Calculated properties

Within TPSSh, α-AgGaO2 in R-3m (+2.25% biaxial strain in the (0001) plane) is found to have a V/N of 12.5 Å3/atom. When unstrained AgGaO2 (Pna21) is measured, the volume is 13.59 Å³/atom (293 K, diffraction). Within r2SCAN+rVV10, SnNbSe4 in C2/m is found to have a V/N of 25.5 Å3/atom. Within PBEsol, AgCO3 in R-3c (+1% biaxial strain in the (0001) plane) is found to have a near-Fermi-level density of states (DOS, window half-width ≈ 0.2 eV) of 0.493 states/eV per atom, an E_strain of 0.792 meV/atom and an average of the two in-plane principal stresses (tension taken as positive) of 1.288 GPa. BiZrSc in I4/mmm (ε_biax = -3% in the (110) plane) was studied in vdW-DF2, where its calculated VBM–CBM gap equals 0.00 eV. TlIrNbLi in F4̄3m was studied in HSE12, where its m_e* equals 0.41 m₀. Within HSE03, Cu₂UP₂O₁₀ in C2/m (ε_biax = +3% in the (010) plane) is found to have a total magnetic moment per atom of 0.00 Bohr magnetons per atom. Within optPBE-vdW, Sn₅MgS₆ in C2/m is found to have a m_e* of 0.19 m₀. Within PBEsol, PbFe₂La in P6₃/mmc (remark: without LO-TO splitting) is found to have a top zone-centre optical mode of 232 cm⁻¹. Al₈AgNi₆Co in Cmmm was studied in PET-OMat-S (machine-learned potential), where its enthalpy of formation equals -0.55 eV atom⁻¹. Within PBEsol, Fe3CoMnNi in P4mm (-1.6% biaxial strain in the (001) plane) is found to have a V/N of 11.0 Å3/atom. Within AM05, cubic perovskite SrTaO3 in Pm-3m (+3% biaxial strain in the (110) plane) is found to have a near-Fermi-level density of states (DOS, window half-width ≈ 0.2 eV) of 0.236 states/eV per atom, an E_strain of 19.62 meV/atom and an average of the two in-plane principal stresses (tension taken as positive) of 8.112 GPa. Ba2IrHgN in P4/mmm was studied in LDA, where its enthalpy of formation equals -0.70 eV atom⁻¹.